DFT results

Q: What does DFT-HSE06 give for Mg₄Ta₂O₉ in P2₁/c (remark: without LO-TO splitting)?
A: The highest phonon wavenumber at q = 0 (without LO–TO splitting) is 841 cm^-1.
Measurements on Mg4Ta2O9 (P-3c1) find a highest zone-centre phonon of 823 cm⁻¹ (powder, 84 K, Raman scattering).